Simulation summary

According to GGA-PBEsol, Ge1 Mo1 Si3 Zr1 in Amm2 (-2.25% uniaxial strain along [100]) has a lattice parameter along the a axis of 4.541 Å, a lattice constant b of 4.699 Å, a c-axis length of 8.355 Å, a calculated density of 6.410 g cm⁻³, a nearest-neighbor distance averaged over all atoms of 2.648 Å and a min. Mo–1NN distance of 2.659 Å. At the GGA-PBEsol level, Bi1 Cr1 Mo1 Sb3 in Pm (+1.2% uniaxial strain along [100]) shows a lattice parameter along the a axis of 6.253 Å, a lattice constant b of 3.206 Å, a c-axis length of 6.936 Å, a calculated density of 8.628 g cm⁻³, a nearest-neighbor distance averaged over all atoms of 2.718 Å and a min. Mo–1NN distance of 2.710 Å. At the GW (G₀W₀@PBE) level, h-BN in P63/mmc (at 3 GPa) shows a calculated minimum direct energy gap of 4.868 eV. Measurements on BN (hexagonal (layered), P63/mmc) find a smallest direct gap of 6.42 eV (film, 300 K, photocurrent excitation spectroscopy). According to PET-OMat-S (machine-learned potential), In2YAl3N6 in Cm has an average volume per atom of 13.5 Å³/atom. At the GGA-PBE level, Mg3 S4 Zn1 in Pm$\bar{3}$m shows a minimum optical phonon frequency ω$_{min}$ at the Γ point (imaginary modes negative) of 45.57 cm-1. At the GFN1-xTB (tight binding) level, titanium dioxide in P3$_2$21 (-2.4% biaxial strain in the (11-20) plane) shows an average volume per atom of 16.2 Å³/atom. When unstrained TiO2 (P42/mnm) is measured, the volume is 10.38 Å³/atom (diffraction). At the GGA-PBEsol level, Ga3 N8 V3 in P$\bar{6}$ (+3% uniaxial strain along [0001], other dimensions held) shows a nearest-neighbor distance averaged over all atoms of 1.800 Å, a min. N–1NN distance of 1.736 Å and a longest N bond length in the first coordination shell of 2.003 Å. At the GGA-PBE level, Co6 Mo1 W1 in P$\bar{6}$m2 (-2% uniaxial strain along [0001]) shows a magnetization M of 0.22 μB per atom. According to GGA-PBE, Pd2As in Cmc21 (+0.75% biaxial strain in the (001) plane) has an average volume per atom of 16.0 Å³/atom. In the lab, unstrained Pd2As (Cmc21) shows a volume of 14.98 Å³/atom (diffraction). According to GGA-PBEsol, Al2 N1 P1 in R3m (-3% uniaxial strain along [1-100]) has an energy difference ΔE with respect to the unstrained lattice of 5.654 meV/atom and a tension-positive uniaxial stress of -4.137 GPa. According to SevenNet-0 (machine-learned potential), L12 TaRh$_3$ (remark: without LO-TO splitting) has a maximum zone-center phonon frequency (no LO-TO splitting) of 142 cm-1. At the r²SCAN level, Li1 Na1 O6 Ta2 in R32 shows a calculated minimum direct energy gap of 3.594 eV. According to GGA-PBE, sodium ferrite in C2/m (+1.6% biaxial strain in the (100) plane) has a calculated energy gap of 0.20 eV. According to HSE06@PBE, cubic cesium lead chloride has a calculated minimum direct energy gap of 2.919 eV. At the GGA-PBEsol level, Hf2 N4 Ti1 Zr1 in P2/m shows an average volume per atom of 11.0 Å³/atom. At the RPBE level, Au1 Bi1 In1 in F$\bar{4}$3m shows an average DOS within approximately ±0.2 eV of the Fermi level of 0.646 states/eV per atom. At the PBE+D3 level, Al5 Ga1 N6 in P31m shows a calculated minimum direct energy gap of 3.809 eV. According to HSE06@PBE, As1 Ga1 In4 P4 in Cm (remark: doubtful: the k-mesh, or the interpolation on it, may be too coarse) has a calculated energy gap of 1.19 eV. At the DFT-LDA level, As1 P1 Pb1 Si1 in R3m (at 8 GPa) shows an average volume per atom of 20.3 Å³/atom. At the r²SCAN level, In4 N6 Sc1 Y1 in Cm shows an average electron effective mass of 0.34 mₑ. According to GGA-PBE, PtCoCuAl in P4mm has a directionally averaged resistivity–mean free path product of 10.98 10⁻¹⁶ Ω m², a basal-plane resistivity scaling figure of merit (ρ$_{0λ}$) of 8.955 10⁻¹⁶ Ω m² and a ρλ along the c-axis of 20.03 10⁻¹⁶ Ω m². At the GGA-PBE level, Se5 Te1 in C2 (remark: doubtful) shows a lattice constant b of 4.376 Å. According to GGA-PBEsol, Cd1 Mg4 O5 in I$\bar{4}$m2 (-1.6% biaxial strain in the (001) plane) has an average electron effective mass of 0.35 mₑ. At the revPBE level, hcp Y in P63/mmc shows an average volume per atom of 33.8 Å³/atom. Experimentally, it has a volume of 33.18 Å³/atom (diffraction).